Within DFT-PBEsol, SrNb2O6 in C2/m is found to have an atomic volume of 14.6 A^3/atom. As measured, SrNb2O6 (P21/c) has a volume of 13.18 Å³/atom (diffraction). Within DFT-HSE06, AcLi$_2$NaP$_2$ in P-3m1 is found to have a ΔE$_f$ of -1.02 eV/atom.